Computed values

r2SCAN+D3(BJ) run on B4As3P [Cm] finished: computed bandgap energy = 1.25 eV
DFT-PBEsol run on AlNbO₄ (aluminum orthoniobate) [P2/c] finished: computed bandgap energy = 3.22 eV
TASK run on alpha-germanium(II) selenide [Pnma], +1% uniaxial strain parallel to [010] finished: computed bandgap energy = 1.49 eV; vs experimental value: unstrained GeSe (Pnma): band gap 1.08 eV (powder, optical reflectance)
HSE12s run on AgK₂NaO₂ [I4/mmm] finished: computed bandgap energy = 2.55 eV
DFT-HSE06 run on Zn₄HfCd [P6/mmm] finished: computed bandgap energy = 0.00 eV
v2-sregTM run on AlGa₃In₂NP₅ [Cm] finished: computed bandgap energy = 0.00 eV
DFT-HSE06 run on AlGaIn₆Sb₈ [R3m] finished: computed bandgap energy = 0.24 eV
HSEsol run on W₇Ta₂ [P-3m1] finished: computed bandgap energy = 0.00 eV
r2SCAN-L run on GaPt₂Mg₄Si [P-6m2] finished: computed bandgap energy = 0.00 eV
DFT-r2SCAN run on chalcopyrite silver aluminium diselenide, +2% strain along the [001] axis, no transverse cell relaxation finished: computed bandgap energy = 1.72 eV; vs experimental value: unstrained AgAlSe2 (I-42d): band gap 2.55 eV
DFT-HSE06 run on Zr₄C₃P [Pm-3m] finished: computed bandgap energy = 0.00 eV
DFT-PBEsol run on Pd5Cd [Cmmm] finished: computed bandgap energy = 0.00 eV
DFT-PBEsol run on MgZnO2 [C2/m], -1% uniaxial strain along [010] finished: computed bandgap energy = 2.19 eV; vs experimental value: MgZnO2 (alloy, P63mc): band gap 4.5 eV (film)
HSEsol run on SnPd₇ [Fm-3m] finished: computed bandgap energy = 0.00 eV
WC run on CdPt₂Sc [Fmmm] finished: computed bandgap energy = 0.00 eV
DFT (LDA) run on Al2NP [R3m], -3.6% biaxial strain in the (0001) plane, other dimensions held finished: computed bandgap energy = 0.00 eV